[GW (G₀W₀@PBE)] La2Cl3Br3 [Pm] (remark: doubtful): theoretical minimum direct band gap = 7.768 eV
[HSE06@PBE] hexagonal Y2O3 [No. 164]: theoretical minimum direct band gap = 6.368 eV; vs observed: Y2O3 (Ia-3): band gap 5.6 eV (approximate)
[PBE] ScN [P63/mmc] (remark: doubtful: the gap is so narrow that the bands may be crossed or inverted): theoretical minimum direct band gap = 0.032 eV; vs observed: ScN (rock-salt, Fm-3m): smallest direct gap 2.1 eV
[HSE06@PBE] 2H-MoTe2, -2% uniaxial deformation along [11-20]: theoretical minimum direct band gap = 1.477 eV; vs observed: unstrained MoTe2 (P63/mmc): smallest direct gap 1.06 eV (spectroscopic ellipsometry)